DFT results

TPSS gives Pb$_{\mathrm{Sb}}$ in half-Heusler TiCoSb [F-43m, #216] (substituted fraction x = 1/8) (remark: doubtful) a net spin moment of the cell of 0.000 μB and a largest spin moment on one atom of 0.000 μB.
MACE-MPA-0 (machine-learned potential) predicts that HfSnSe3S [P1] (remark: doubtful: it relaxed to a cell whose proportions differ from the given one's by over 8%) has a transverse speed of sound in a polycrystal of 1.616 km/s and an elastic Debye temperature of 187.2 K.
Experiment gives CrN (Fm-3m) an ordered moment of 2.4 μB (for Cr, in the orthorhombic phase below the Néel point, by neutron diffraction). PBE+D2 predicts that B1 CrN (remark: not the ground state) has a density of states within about 0.2 eV of the Fermi level of 1.179 states/eV per atom, a mean Fermi velocity of 2.225 10⁵ m/s, a spin polarisation near the Fermi level of 70.84 % and a largest spin moment on one atom of 2.022 μB.
SevenNet-l3i5 (machine-learned potential) predicts that Fe3Co2Ni3 [P-4m2] has a bulk modulus of 200 GPa.
PET-OMAD-S (machine-learned potential) gives InAlNSb [P3m1] a bulk modulus of 68 GPa.
HSE06@PBE predicts that GaBP$_{2}$(11-20) surface [P3m1, #156] (t$_{film}$ = 5.2 Å) has a theoretical smallest direct gap of 1.069 eV.
GGA-PBEsol predicts that CaMgTi$_{4}$O$_{8}$ [Amm2, #38] has a theoretical band gap of 0.00 eV.
GGA-PBE predicts that MgZnSi$_{2}$N$_{4}$ [Pc, #7] has a formation energy of -0.98 eV per atom.
GGA-PBEsol predicts that WSiC$_{2}$ [P3m1, #156] has a lattice constant a of 3.089 Å and a lattice constant c of 5.590 Å.
r2SCAN+rVV10 predicts that an atomically thin sheet of GeAs has an ionization potential of 5.52 eV.
GGA-PBE predicts that HfZrGe$_{2}$O$_{8}$ [I-4, #82] has a lattice constant a of 4.907 Å and a lattice constant c of 10.66 Å.
LAK predicts that La$_{2}$Pd$_{4}$AsP$_{3}$ [Amm2, #38] has a density of states within about 0.4 eV of the Fermi level of 0.291 states/eV per atom.
optB88-vdW gives I$_{\mathrm{S}}$ (site 3 of 4) in NbW$_{2}$S$_{4}$Se$_{2}$ [Cm, #8] (substituted fraction x = 1/12) a density of states within about 0.4 eV of the Fermi level of 0.233 states/eV per atom.
WC predicts that a (001)-oriented slab of IrCoSi$_{2}$ (ca. 9 Å thick, outermost iridium exchanged for platinum) has a density of states within about 0.2 eV of the Fermi level of 0.430 states/eV per atom.
HSE06@PBE gives ZnCl2 [Pna21] a theoretical smallest direct gap of 5.619 eV.
HSE06@PBE predicts that antifluorite Mg$_{2}$Si(111) surface (t$_{film}$ = 11.0 Å) has an electron affinity of 2.57 eV.